{"compound": "ordered Si0.5Ge0.5", "space_group": "No. 11", "system": "+1.2% biaxial strain parallel to (001)", "method": "DFT (PBE)", "remark": "without LO-TO splitting", "top optical phonon [cm⁻¹]": 467, "experiment": "Si0.5Ge0.5 (diamond-type random alloy, Fd-3m): highest zone-centre phonon 490 cm⁻¹ (film, 300 K, Raman scattering)"}
{"compound": "C2HfTa", "space_group": "No. 123", "method": "DFT (PBEsol)", "remark": "without LO-TO splitting", "top optical phonon [cm⁻¹]": 654}
{"compound": "ZrTaNbN3", "space_group": "Imm2", "method": "PET-OMat-S (machine-learned potential)", "remark": "without LO-TO splitting", "top optical phonon [cm⁻¹]": 560}
{"compound": "HfIn3N4", "space_group": "Pm-3m", "method": "PET-OMAD-S (machine-learned potential)", "remark": "without LO-TO splitting", "top optical phonon [cm⁻¹]": 476}